DFT results

| Formula | Symmetry | Case | Theory | Volume [Å³ per atom] | experiment |
|---|---|---|---|---|---|
| monoclinic Pt3Zn3Sn2 | Pm | - | PET-OMat-S (machine-learned potential) | 17.7 | - |
| delafossite AgInO2 | R-3m | - | PBEsol | 14.6 | volume 14.63 Å³/atom (diffraction) |
| CsCl-type cesium auride | - | under 4 GPa | PET-OMAD-S (machine-learned potential) | 30.2 | CsAu (Pm-3m) at ambient pressure: volume 38.60 Å³/atom (293 K, diffraction) |
| monoclinic Sn2Ge2SSe3 | Pm | under 1 GPa | rev-vdW-DF2 | 24.1 | - |
| nevskite (bismuth monoselenide) | - | -1.6% isotropic strain within the (0001) plane | LDA | 27.8 | unstrained BiSe (Fm-3m): volume 26.87 Å³/atom (diffraction) |
| cubic Ag2O | Pn-3m | - | PET-OMat-S (machine-learned potential) | 18.6 | volume 17.98 Å³/atom (diffraction) |
| L11 PtPd | - | - | MACE-MPA-0 (machine-learned potential) | 15.5 | - |
| tetragonal Zr2N2O | I4/mmm | - | PBEsol | 17.6 | - |